Computed values

At the r²SCAN+D3(BJ) level, MgCdZn5O7 (space group R3m) shows a m$_e$* of 0.22 m0. At the r2SCAN level, MgCdZnTeO$_6$ (space group R3, No. 146) (remark: without LO-TO splitting) shows a top zone-centre optical mode of 715 cm⁻¹. According to r²SCAN+SOC, paramontroseite VO$_2$ (space group Pnma, No. 62) (+5.4% shear, axes [001] and [100]) has a N(E) within ~0.4 eV of E$_F$ of 0.417 states/eV per atom, a largest single-site spin moment (m$_{max}$) of 1.109 μB and a maximum absolute local orbital moment of 0.020 μB. According to sX-LDA, Sr$_2$MnO$_2$Cl$_2$ (space group I4/mmm, No. 139) has a largest single-site spin moment (m$_{max}$) of 4.655 μB. According to PBEsol, beta-Al$_2$TiO$_5$ (space group Cmcm, No. 63) (+1.5% biaxial strain parallel to (100), zero out-of-plane strain) has an elastic strain energy of 5.544 meV atom⁻¹ and a mean biaxial stress (tension positive) of 5.604 GPa. At the rVV10 level, Cu$_2$SbPS$_8$ (space group C2, No. 5) shows a minimum optical phonon frequency ω$_{min}$ at the Γ point (imaginary modes negative) of 51.50 cm⁻¹. According to r2SCAN, Ag$_2$Al$_2$Se$_3$Te (space group C2, No. 5) has a lattice parameter a of 12.64 Å, a b of 6.042 Å, a cell length c of 6.164 Å, a ρ$_{calc}$ of 5.050 g/cm^3, a mean NN distance of 2.494 Å and a β angle of the conventional unit cell of 117.7 degrees. At the LDA level, KCdSb (space group P4/nmm, No. 129) shows an average volume per atom of 29 A^3/atom. At the HSE06 level, BaZn$_2$SnGe (space group Imm2, No. 44) shows a calculated band gap E$_g$ of 0.0 eV. At the PET-OMAD-S (machine-learned potential) level, In$_2$HfCl$_2$Br$_4$ (space group C2/m, No. 12) shows an average volume per atom of 30 A^3/atom. At the HSE06 level, Al$_2$Ir (space group C2/m, No. 12) shows a N(E) within ~0.2 eV of E$_F$ of 0.283 states/eV per atom. According to HSE06, HfGaGe (space group Imma, No. 74) has a calculated band gap E$_g$ of 0.0 eV. According to PBEsol, In$_3$AlP$_4$ (space group I$\bar{4}$2m, No. 121) (biaxially strained by -2.4% in the (100) plane) (remark: without LO-TO splitting) has a top zone-centre optical mode of 425 cm⁻¹. According to HISS, ZnRhF$_6$ (space group R$\bar{3}$, No. 148) (biaxially strained by +2.4% in the (0001) plane) has a total magnetic moment per atom of 0.1 μB per atom. According to PBEsol, MgWO$_4$ (space group I4$_1$/a, No. 88) has an E$_f$ of -2.4 eV atom⁻¹. In experiments on MgWO4 (P2/c), the formation enthalpy is -1517 kJ/mol (298 K, Kubaschewski's thermochemical tables). At the r2SCAN level, KAg$_2$VO$_4$ (space group I$\bar{4}$2m, No. 121) shows an average volume per atom of 15 A^3/atom.